First-principles data

YScO2 (R-3m) by r2SCAN => atomic volume 17 Å³ per atom
orthorhombic PtSi (Pnma), Zr substituting for Pt, 12.5% Zr by HSEsol => DOS within ~0.4 eV of EF 0.264 states/eV per atom
Ti2Si3 (P63/mmc), Zr substituting for Ti, 1 in 16 by mBEEF => DOS within ~0.4 eV of EF 0.479 states/eV per atom
Ta2ZrC3(001) surface (I4/mmm), 6.8 Å film by r2SCAN (remark: doubtful) => DOS within ~0.2 eV of EF 0.239 states/eV per atom
Ni2RhHf (P4/mmm), neutral Rh vacancy (VRh), 32-atom cell, from the pure elements by optPBE-vdW (remark: doubtful: it includes the strain energy of another functional's geometry) => E_form 1.9 eV
In3Ga5P5As3 (Pmm2), neutral P vacancy (site 1 of 5), 32-atom cell by PBEsol (remark: doubtful) => total magnetic moment per cell 0.411 μB, largest local spin magnetic moment μ_spin 0.031 μB
Cd5MgS4Te2 (P3m1) by r2SCAN => lattice parameter a 4.308 Å, c 20.99 Å
IrPTe(001) surface (Pbca), 12.2 Å film by HSE06 => E_vac − E_CBM 4.1 eV
Nb by r2SCAN => atomic volume 18 Å³ per atom [expt.: volume 18.56 Å³/atom (diffraction)]
Ga3Ti5(101) surface (I4/mcm), 8.9 Å film by PBEsol => DOS within ~0.2 eV of EF 1.198 states/eV per atom, spin polarization near the Fermi level -7.04 %, largest local spin magnetic moment μ_spin 0.703 μB
MoTiSi (Pnma), neutral interstitial N (N_i), 24-atom cell by MS-B86bl => DOS within ~0.4 eV of EF 0.529 states/eV per atom
NiRh2S4 (I41/amd), P substituting for S, 1 in 16 by r2SCAN+rVV10 => DOS within ~0.4 eV of EF 0.538 states/eV per atom